First-principles data

rutile O2Ti in P42/mnm by HSE06 hybrid DFT → mean atomic volume 10 A^3/atom [experimental value: volume 10.41 Å³/atom (diffraction)]
Fe2Pt2RhRu in P4mm, 1 + 1 superlattice by r2SCAN meta-GGA (remark: not the ground state) → density of states within about 0.4 eV of the Fermi energy 0.898 states/eV per atom, spin polarization near the Fermi level -1.61 %, highest spin magnetic moment among all atomic sites 3.304 μ_B
IrPtW2 in P2/m, 4 + 4 superlattice by r2SCAN meta-GGA → formation energy -0.3 eV atom⁻¹
BiTeU in P4/nmm by DFT (PBEsol) → mean atomic volume 28 A^3/atom